Calculated properties

| Crystal | Symmetry | Case | experiment | Theory | Remark | VBM depth below vacuum [eV] |
|---|---|---|---|---|---|---|
| Hg₃Zn₂SeTe₄ | R3m | (11-20) slab, 8.8 Å thick film | - | DFT (LDA) | - | 5.23 |
| CsCl-type CsI | Pm-3m | (110) surface, 13.2 Å film | CsI (Pm-3m): ionisation energy = 6.4 eV (photoemission threshold) | DFT-PBE | - | 4.95 |
| zinc-blende SiGe | F-43m | (1 1 0) slab, H-passivated thin film, t = 3.9 Å | - | DFT-PBEsol | - | 4.96 |
| HfSnO4 | P-421m | (100) surface, 7.3 Å film | - | DFT-PBEsol | - | 7.80 |
| pseudobrookite-type magnesium dititanate | - | (0 0 1) slab, 15.0 Å thick film | - | LDA+U | - | 6.20 |
| HfSnS₂Se₂ | Pm | 2D sheet, 1-layer slab | - | hybrid DFT (HSE06) | doubtful: the step to a band edge, which was taken from another method's bands, may not hold here | 6.56 |
| Al2PAs | R3m | (11-20) surface, 15.8 Å film | - | HSE06@PBE | - | 5.90 |
| In₆Te₃Se₂S | - | 2D sheet | - | DFT-PBE | doubtful | 5.58 |
| orthorhombic GeS | Pnma | sheet, 1 layer | GeS (orthorhombic (GeS-type, Pnma)): ionisation energy = 5.7 eV (photoemission) | HSE06@PBE | - | 5.35 |
| In₂AlSb₂As | Imm2 | (1 0 0) slab, 6.6 Å thick film | - | r2SCAN+D3(BJ) | - | 4.92 |
| SiO2 | Cc | (010) surface, 8.8 Å film | SiO2 (amorphous): ionisation energy = 9.4 eV | DFT-PBE | - | 6.62 |
| Ge2BiSbTe5 | Cm | (010) surface, 9.1 Å film | - | DFT (r2SCAN) | - | 4.71 |
| WMoSe2Te2 | Pm | sheet, 2 layers | - | PBE+D3(BJ) | doubtful | 4.85 |
| Al₂NP | P-4m2 | (1 0 0) slab, 16.0 Å thick film | - | rSCAN | - | 5.06 |
| indium antimonide-I | - | (1 1 0) slab, 14.1 Å thick film | ionisation energy = 4.77 eV (single crystal, (110) face, photoelectric threshold) | DFT-PBE | - | 4.52 |
| rutile titanium dioxide | - | (1 0 0) slab, 4.6 Å thick film | TiO2 (P42/mnm): ionisation energy = 8.2 eV ((110) face) | PBE+U | - | 7.97 |
| In₂SeS | R3m | 2D sheet, number of layers: 4 | - | rVV10 | doubtful | 5.59 |
| CdZn₄Se₅ | R3m | (11-20) slab, 4.0 Å thick film | - | DFT (LDA) | - | 5.86 |
| HZO | Pmmn | (1 0 0) slab, 5.4 Å thick film | - | DFT-PBEsol | - | 4.69 |
| CaCdCl₄ | C2/m | 2D sheet, 1-layer slab | - | PBEsol+D3(BJ) | - | 8.06 |
| SnSi3 | P2/m | (100) surface, 11.4 Å film, hydrogen-capped | - | DFT (r2SCAN) | - | 4.58 |
| β-gallium oxide | C2/m | (1 0 0) slab, 18.2 Å thick film | - | RPBE | - | 6.86 |
| In₃P₂Sb | I-4m2 | (1 0 0) slab, 8.6 Å thick film | - | DFT-PBE | - | 4.74 |
| MnBi₂Se₂Te₂ | R-3m | 2D sheet, number of layers: 2 | - | DFT (LDA) | - | 4.83 |
| zirconia | - | thin (001)-oriented layer, approximately 8 Å thick, with Hf on the outermost Zr sites | - | HSE06@PBE | - | 6.55 |
| α-germanium telluride | - | (11-20) slab, 10.4 Å thick film | - | LAK | - | 4.81 |
| CdGeBr₄Cl₂ | - | 2D sheet | - | optB88-vdW | - | 7.13 |
| GaAl₂As₃ | I-4m2 | (1 0 0) slab, 8.0 Å thick film | - | HSE06@PBE | - | 5.63 |
| GaAlO₃ | R-3 | (11-20) slab, 7.3 Å thick film | - | DFT-PBE | - | 6.98 |
| SnGeO₄ | P2/c | (0 0 1) slab, 5.1 Å thick film | - | DFT (r2SCAN) | - | 8.97 |
| TeSe | C2 | (1 0 0) slab, 22.0 Å thick film | - | DFT-PBEsol | - | 5.33 |
| thallium arsenic selenide | R3m | (11-20) slab, 14.6 Å thick film | - | HSE06@PBE | - | 4.95 |